optB88-vdW run on SnPtS2Se2 (P3m1), +1.12% shear strain between [11-20] and [0001] (remark: doubtful: the gap is so narrow that the bands may be crossed or inverted) finished: calculated minimum direct band gap = 1.058 eV
revPBE run on Mn2NiAuBi2 (R3m, #160) finished: density of states within about 0.2 eV of the Fermi energy = 0.226 states/eV per atom, spin polarisation near the Fermi level = 57.36 %, largest local spin magnetic moment μ_spin = 4.015 Bohr magnetons
DFT (LDA) run on ordered In0.25Ga0.75Te (P3m1, #156) finished: cell volume per atom = 30 Å^3/atom
DFT (r2SCAN) run on NaBiZr2O6 (R3), +2% biaxial strain in the (10-10) plane finished: total energy per atom referenced to zero strain = 6.624 meV per atom, average in-plane normal stress (+ tensile, − compressive) = 3.766 GPa
DFT (r2SCAN) run on ZrAl (P4/mmm, #123) finished: lattice constant a = 3.038 angstrom, c = 4.165 angstrom, crystallographic density Dx = 5.108 g/cc, average nearest-neighbor distance = 2.992 angstrom, shortest bond length from Zr to its first coordination sphere = 2.992 angstrom, longest center-to-vertex distance in the Zr coordination polyhedron = 3.038 angstrom; vs observed: ZrAl (Cmcm): density 5.022 g/cm³ (X-ray density)
DFT (PBE) run on In5AlP6 (Pm, #6), (001) biaxial strain, ε = +1% finished: lattice constant a = 7.271 angstrom, unit cell dimension b = 4.200 angstrom, c = 10.13 angstrom, crystallographic density Dx = 4.224 g/cc, average nearest-neighbor distance = 2.521 angstrom, shortest bond length from In to its first coordination sphere = 2.563 angstrom
GFN1-xTB (tight binding) run on InGa2P3 (I-4m2, #119) finished: GH = 35.78 GPa, Young's modulus (Voigt–Reuss–Hill average) = 92.08 GPa, elastic stiffness constant C11 = 126.0 GPa, elastic stiffness constant C12 = 32.77 GPa, elastic stiffness constant C13 = 55.90 GPa, elastic stiffness constant C33 = 106.0 GPa
MACE-MPA-0 (machine-learned potential) run on ordered Sn2.25Ge0.75O4 (C222, #21) finished: GH = 20.47 GPa, Young's modulus (Voigt–Reuss–Hill average) = 55.28 GPa, polycrystalline Poisson's ratio ν (Hill average) = 0.350, vL (polycrystal) = 3.907 km s⁻¹, transverse acoustic velocity vT in polycrystalline form = 1.877 km s⁻¹, θD from elastic constants = 250.7 K
DFT (r2SCAN) run on TaSi3C4 (P3m1, #156), uniaxial strain ∥ [11-20]: -1.5% finished: lattice constant a = 3.133 angstrom, c = 21.19 angstrom, crystallographic density Dx = 5.827 g/cc, average nearest-neighbor distance = 1.919 angstrom, shortest bond length from Si to its first coordination sphere = 1.883 angstrom, longest center-to-vertex distance in the Si coordination polyhedron = 1.915 angstrom
hybrid DFT (HSE06) run on ZnSnO3 (R3m, #160), (0001) biaxial strain, ε = -1.2% finished: calculated minimum direct band gap = 0.979 eV; vs observed: unstrained ZnSnO3 (R-3): optical gap 3.7 eV (at an unstated temperature, by optical absorption)
DFT (PBE) run on MgCdZn4O6 (P2/m, #10), (001) biaxial strain, ε = -1.6% (remark: doubtful) finished: hole eff. mass (directional harmonic avg.) = 0.729 m_e
LAK run on Fe3Co (Pm-3m, #221) (remark: doubtful) finished: density of states within about 0.2 eV of the Fermi energy = 1.433 states/eV per atom, mean carrier speed at the Fermi energy = 3.252 10⁵ m/s
DFT (PBE) run on zinc-blende MgSe (F-43m) finished: cell volume per atom = 27 Å^3/atom
PW91 run on filled skutterudite LaRu4As12 (Im-3, #204) (remark: doubtful) finished: density of states within about 0.4 eV of the Fermi energy = 0.258 states/eV per atom
DFT (PBE) run on Tl2Pb2CuO6 (I4/mmm), at 5 GPa finished: cell volume per atom = 15 Å^3/atom
GW (G0W0@PBE) run on ordered Sc0.5Ga0.5N (P3m1, #156) finished: calculated band gap = 2.9 eV
SevenNet-0 (machine-learned potential) run on YAlTaNbO8 (P2, #3) finished: cell volume per atom = 12 Å^3/atom
SevenNet-l3i5 (machine-learned potential) run on wurtzite MgTe finished: elastic stiffness constant C44 = 10.39 GPa, polycrystalline Poisson's ratio ν (Hill average) = 0.345, vL (polycrystal) = 3.544 km s⁻¹, transverse acoustic velocity vT in polycrystalline form = 1.724 km s⁻¹, θD from elastic constants = 177.1 K
DFT (PBE) run on PbS, nanosheet finished: average nearest-neighbor distance = 2.692 angstrom, thickness d from the bottommost to the topmost atom = 2.812 angstrom, lattice constant a = 4.246 angstrom, mean Pb-site bond distance (CN = 3) = 2.900 angstrom
MACE-MPA-0 (machine-learned potential) run on InGaCuO4 (R3m, #160) finished: ΔHf = -1.5 eV/atom
DFT (r2SCAN) run on WMo2 (P-3m1, #164), (0001) biaxial strain, ε = -1% (remark: doubtful) finished: total energy per atom referenced to zero strain = 5.267 meV per atom
DFT (r2SCAN) run on ordered GaP0.25As0.75 (I-42m, #121) finished: cell volume per atom = 22 Å^3/atom
PET-MAD-S 1.6 (machine-learned potential) run on CaGeCS (Pmm2, #25) finished: ΔHf = -0.2 eV/atom
MS2 run on GaAl2 (I4/mmm, #139) finished: density of states within about 0.2 eV of the Fermi energy = 0.395 states/eV per atom
MS2 run on cubic Mg2Ge finished: polycrystalline Poisson's ratio ν (Hill average) = 0.174, vL (polycrystal) = 6.115 km s⁻¹, transverse acoustic velocity vT in polycrystalline form = 3.843 km s⁻¹, θD from elastic constants = 452.4 K; vs observed: Debye temperature 492 K (from elastic constants measured by sound velocities at 80-300 K)
DFT (r2SCAN) run on SnSi2Ge3 (Cc, #9) finished: calculated band gap = 0.6 eV
PET-MAD-S 1.6 (machine-learned potential) run on Pb2HgSTe2 (P3m1), on the lattice of Cd2HgSTe2 finished: elastic stiffness constant C11 = 34.03 GPa, elastic stiffness constant C12 = 61.16 GPa, elastic stiffness constant C13 = 42.49 GPa, elastic stiffness constant C33 = 58.60 GPa, elastic stiffness constant C44 = -85.25 GPa
PET-OMat-S (machine-learned potential) run on SrCoAsO2 (P4/mmm, #123) finished: elastic stiffness constant C11 = 103.7 GPa, elastic stiffness constant C12 = 105.8 GPa, elastic stiffness constant C13 = 38.80 GPa, elastic stiffness constant C33 = 155.3 GPa, elastic stiffness constant C44 = -34.37 GPa
AM05 run on NbMo (Pm-3m) finished: ΔHf = -0.1 eV/atom
DFT (PBEsol) run on Pb3Si5C4 (P3m1, #156) finished: ΔHf = 0.7 eV/atom
DFT (PBEsol) run on TaNb2N3 (R32), -3% biaxial strain in the (0001) plane, other dimensions held (remark: without LO-TO splitting) finished: maximum zone-center phonon frequency (no LO-TO splitting) = 631 1/cm
DFT (r2SCAN) run on ordered WGe0.5Si1.5 (I41md, #109) finished: cell volume per atom = 14 Å^3/atom